Calculated properties

Compound; Symmetry; measured; Theory; Remark; Enthalpy of formation [eV atom⁻¹]
La2Ni2Sn; P4/mbm; -; optB86b-vdW; doubtful: it includes the strain energy of another functional's geometry; -0.58
Pt₂Co₃Ni₂Al₇; No. 10; -; BEEF-vdW; doubtful; -0.69
ordered Zn₀.₇₅Hg₀.₂₅S; No. 186; -; MACE-MPA-0 (machine-learned potential); -; -0.63
Cu₂Hg₄Al₂Te₃Se₅; No. 6; -; r2SCAN meta-GGA; -; -0.40
ordered MgSe₀.₅Te₀.₅; No. 122; -; MS-B86bl; doubtful: it includes the strain energy of another functional's geometry; -1.09
Fe4CoGa2; R-3m; -; r2SCAN meta-GGA; doubtful; -0.10
CsRbAgP; Ama2; -; PET-OMat-S+D3(BJ) (machine-learned potential); -; -0.30
Y₄AuCu₂Zn; No. 166; -; r2SCAN meta-GGA; -; -0.46
SrZnCl₄; No. 88; -; MS0; -; -1.95
KTaO3; R-3; KTaO3 (perovskite, Pm-3m): formation enthalpy = -1408 kJ/mol (powder, calorimetry); MACE-MPA-0 (machine-learned potential); -; -2.80
Ca₃PdZn₈; No. 12; -; DFT (PBEsol); doubtful: it relaxed to a cell whose proportions differ from the given one's by over 8%; -0.35
Sr₂Au₃; No. 63; -; DFT-LDA; doubtful: it includes the strain energy of another functional's geometry; -0.60
Ag₂SiTe₃; No. 36; -; SevenNet-0 (machine-learned potential); -; -0.10
MgTiCuIn; No. 99; -; r2SCAN meta-GGA; -; -0.13
ZrOs₃B₂; No. 191; -; MACE-MPA-0 (machine-learned potential); -; -0.33
GaAlBAs3; Cm; -; DFT-LDA; doubtful: it includes the strain energy of another functional's geometry; -0.15